Computed values

At the DFT (PBE) level, F₂Fe₂OS₂Sr₂ [I4/mmm] (+1% axial strain in the [100] direction) shows a V/N of 16.5 Å³ per atom. Measurements on unstrained F2Fe2OS2Sr2 (I4/mmm) find a volume of 16.32 Å³/atom (293 K, diffraction).
At the PET-OMat-S (machine-learned potential) level, Cu2Co3Ni3 [R-3m] (at 10 GPa) shows a V/N of 10.6 Å³ per atom.